Simulation summary

crystal & symmetry & system & theory & remark & mean electron effective mass [m_e] & experiment \\
\hline
ordered Li$_{0.5}$Na$_{0.5}$AlSe$_2$ & I$\bar{4}$2m, #121 & - & LDA & - & 0.21 & - \\
arsenious sulfide (As$_2$S$_3$) & P2$_1$/m, #11 & in the unit cell of Sb$_2$S$_3$ & HSE06+D3(BJ) & - & 0.17 & - \\
Cs$_2$TaOCl$_5$ & I4mm, #107 & - & r²SCAN & doubtful & 1.75 & - \\
InGaP2 & P3m1 & +1.5% biaxial strain in the (0001) plane, other dimensions held & vdW-DF-cx & - & 0.07 & InGaP2 (alloy, F-43m): electron mass 0.092 m_e (film, optically detected cyclotron resonance) \\
ordered LiTa$_{0.5}$Nb$_{0.5}$O$_3$ & Imm2, #44 & - & mBEEF & - & 0.59 & - \\
CaSn2O5 & C2/c & - & PBEsol & - & 0.29 & - \\
Ba$_2$WO$_5$ & Pnma, #62 & sheared by +2.25% between the [001] and [100] axes & PBEsol & - & 1.17 & - \\
mercury(II) selenide (HgSe) & P3$_2$21, #154 & - & TASK & - & 0.52 & HgSe (sphalerite, F-43m): electron mass 0.029 m_e \\
Be2Zn2STe3 & R3m & - & r2SCAN+D4 & - & 0.21 & - \\
Cu$_2$HgTiS$_4$ & I$\bar{4}$2m, #121 & +1.5% [100] uniaxial strain & HSE06 & - & 0.65 & - \\
HP1-silicon(IV) sulfide & - & -1.2% [001] uniaxial strain & r2SCAN+D3(BJ) & - & 0.56 & - \\
MgZnW2O8 & P2 & - & rSCAN & - & 1.73 & - \\
BeZnTe2 & Pna21 & - & PBEsol & doubtful & 0.36 & - \\
Li$_4$NI & P4/nmm, #129 & - & r2SCAN+D3(BJ) & - & 0.31 & - \\
C$_2$H$_4$S$_2$ & Pna2$_1$, #33 & sheared by +1.5% between the [010] and [100] axes & rVV10 & doubtful: the cell may not be fully relaxed & 2.27 & - \\
ordered Mg$_{0.25}$Cd$_{0.75}$Po & P$\bar{4}$3m, #215 & - & LAK & doubtful: the gap is so narrow that the bands may be inverted & 0.02 & - \\